DFT results

Th2Al [I4/mcm], (101) surface, 4.5 Å film by r2SCAN meta-GGA -> DOS within ~0.2 eV of E_F 1.507 states/eV per atom
FeB-type hafnium monosilicide by rVV10 -> DOS within ~0.2 eV of E_F 0.221 states/eV per atom
BiSbTe3 [No. 10] by PBE+D3(BJ) -> mean interlayer spacing ⟨d⟩ 9.990 Å
GaAl4N5 [R3m], neutral Al-on-Ga antisite, 40-atom cell by DFT (PBEsol) -> average outward displacement of the defect's nearest neighbors -0.044 Å, max. displacement of host atoms 0.051 Å
SnGeO4 [No. 13] by PBE+D3(BJ) (remark: doubtful: it includes the strain energy of another functional's geometry) -> ΔE_f -1.71 eV per atom
Ti4PdPt3Sn4 [No. 215] by r2SCAN meta-GGA -> lattice parameter a 6.189 Å, ρ_calc 9.512 g/cc, average distance from each atom to its closest neighbor 2.663 Å, average distance between Sn and its 4 nearest neighbours 2.680 Å
Ti2SiGe [No. 187], (11-20)-oriented surface, 7.0 Å film by SCAN -> DOS within ~0.2 eV of E_F 0.971 states/eV per atom
MnP2SnSe5S, freestanding sheet by DFT-LDA -> average distance from each atom to its closest neighbor 2.272 Å, z_max − z_min of the atomic positions 3.459 Å, lattice parameter a 6.423 Å, lattice constant b 6.440 Å, avg. NN distance (S) 2.040 Å, avg. NN distance (Se) 2.210 Å
Ga2AlAsSb2 [No. 44], (1 0 0)-oriented surface, 6.4 Å film by DFT (PBE) (remark: doubtful: the gap is so narrow that the bands may be crossed or inverted) -> computed band gap E_g 0.05 eV
GePbN2O [Cm] by MACE-MPA-0+D3(BJ) (machine-learned potential) -> bulk modulus B_0 43 GPa
Mg4Sb2O [I4/mmm], (001) surface, 14.4 Å film by vdW-DF -> work function φ 4.14 eV
WMoS3Te [No. 156], As atom occupying a S lattice site (site 2 of 3), 1 in 12 by rev-vdW-DF2 -> substitutional energy 1.57 eV
CsLiS [No. 194], (11-20)-oriented surface, 6.4 Å film by DFT (PBEsol) -> computed band gap E_g 1.88 eV
MgZnSn2O6 [No. 146] by DFT (PBE) -> lattice parameter a 5.350 Å, lattice parameter c 14.30 Å
GaInO3 [No. 161] by DFT (PBE) -> computed band gap E_g 1.31 eV; vs experiment: GaInO3 (β-Ga2O3 type, C2/m): band gap = 3.3 eV (approximate)
YSc3Cu4 [No. 229] by WC -> DOS within ~0.4 eV of E_F 0.805 states/eV per atom
polar orthorhombic zirconium dioxide, (1 0 0)-oriented surface, 10.6 Å film by DFT (PBE) (remark: doubtful: the cells may differ in a second way, such as a distortion that only some of them made, so their differences needn't come from the stated change) -> computed min. direct gap 3.763 eV; vs experiment: bulk ZrO2 (monoclinic, P21/c): smallest direct gap = 5.3 eV (electron energy loss spectroscopy)
rutile germania by HSE06@PBE -> computed min. direct gap 2.956 eV; vs experiment: band gap = 4.68 eV (rutile, 10 K, optical absorption)
TiSn3S4Se4 [Cm], P substituting for S (site 2 of 3), 1 in 8 by r2SCAN meta-GGA -> substitutional energy 2.16 eV
Sn2SiGeS4Se4 [C2] by DFT (PBEsol) -> bulk modulus B_0 17 GPa
Ti2Pt2GeSi [No. 160] by PW91 -> harmonic average of the effective mass of holes over crystal directions 0.697 m_0
HfZrSi2O8 [No. 119] by DFT (PBEsol) -> computed largest gap near E_F 4.610 eV, computed ε(lowest unoccupied) − ε(highest occupied) 4.610 eV
body-centered cubic niobium metal by DFT (PBE) -> DOS within ~0.4 eV of E_F 1.408 states/eV per atom, orientationally averaged unscreened plasma frequency 9.436 eV, orientationally averaged ρλ figure of merit 3.825 10⁻¹⁶ Ω m²; vs experiment: plasma energy = 7.91 eV (from infrared Drude fit, optical), product of resistivity and mean free path = 3.7 10⁻¹⁶ Ω m² (the empirical constant of Goodman and Kuhn)
Zn2STe [No. 156], Al atom occupying a Zn lattice site (next to 4 Te), 25% Al by DFT-LDA -> computed ε(lowest unoccupied) − ε(highest occupied) 0.000 eV